1. V2O5 in P4mm: hybrid DFT (HSE06) V/N 14.1 A^3/atom [expt.: V2O5 (Pmmn): volume 12.80 Å³/atom (292 K, diffraction)]
2. NaBaCoWO6 in F-43m, without spin polarization: DFT (r2SCAN) V/N 11.5 A^3/atom
3. Sr3TaO6 in P21/c: DFT (r2SCAN) V/N 15.2 A^3/atom
4. Zn2Al3Sb3Te2 in C2: DFT (r2SCAN) V/N 29.2 A^3/atom
5. Ag4TeO4(SO4) in C2/c: DFT (r2SCAN) V/N 13.9 A^3/atom
6. Al5Ta24Se49 in Cm: r2SCAN+D4 V/N 21.6 A^3/atom
7. ScTi5N3 in C2/m: DFT (r2SCAN) V/N 12.8 A^3/atom
8. Ge15OsO32 in C2: r2SCANh V/N 9.2 A^3/atom
9. La47HfAl16 in I4/mmm: DFT (r2SCAN) V/N 30.7 A^3/atom
10. CsHf2As3 in P-3m1: r2SCAN+rVV10 V/N 25.2 A^3/atom
11. Li3Ca2AlAs2Se2 in P2/m: r2SCAN+rVV10 V/N 20.9 A^3/atom
12. NaP in P212121: DFT (r2SCAN) V/N 21.1 A^3/atom [expt.: volume 21.60 Å³/atom (diffraction)]
13. Ni3CdN in Pm-3m: DFT (r2SCAN) V/N 11.1 A^3/atom [expt.: volume 11.40 Å³/atom (diffraction)]
14. LaCu3O4 in Pm-3n: DFT (r2SCAN) V/N 11.9 A^3/atom
15. Ba3Sc4O9 in R-3m: r2SCAN+rVV10 V/N 14.3 A^3/atom
16. CaPtSi in P213: DFT (r2SCAN) V/N 21.3 A^3/atom
17. Ba2NiZn in R3m: r2SCAN+rVV10 V/N 34.7 A^3/atom
18. SrPd(CN)4 in I4/m: r2SCAN+rVV10 V/N 19.8 A^3/atom
19. Sr5GeTe3 in Cmcm: r2SCAN+rVV10 V/N 37.9 A^3/atom
20. strontium scandate (SrSc2O4) in Cmcm: DFT (r2SCAN) V/N 12.6 A^3/atom
21. vanadyl molybdate (VMoO5) in Pnma: DFT (r2SCAN) V/N 12.9 A^3/atom [expt.: VMoO5 (P4/n): volume 13.30 Å³/atom (diffraction)]
22. MgAl2SiC3 in Pmn21: DFT (r2SCAN) V/N 11.0 A^3/atom
23. V2GeAs in P21/m: DFT (r2SCAN) V/N 16.0 A^3/atom
24. SrLaPt6P2 in P4/nmm: DFT (r2SCAN) V/N 18.5 A^3/atom